Simulation summary

Experiment gives SrAl2O4 (P21) a formation enthalpy of -2325 kJ/mol (298 K, Barin's thermochemical tables). We ran PBEsol on monoclinic SrAl$_{2}$O$_{4}$ and found that its energy of formation is -3.09 eV/atom.